| formula | symmetry | case | method | result | experiment |
|---|---|---|---|---|---|
| Ge3C | P3m1 | (10-10) in-plane biaxial strain of -1.2% | PET-OMAD-S (machine-learned potential) | volume 16.6 Å3/atom | - |
| BaAgAs | P63/mmc | - | r²SCAN | unit-cell edge length a 4.626 angstrom; c lattice constant 9.003 angstrom; density 6.372 g/cm3; mean distance to the closest neighbouring atom 2.945 angstrom; smallest first-neighbour distance of barium 3.493 angstrom; largest Ba–ligand distance in the first coordination shell 3.493 angstrom | a = 4.613, c = 8.896 Å (diffraction) |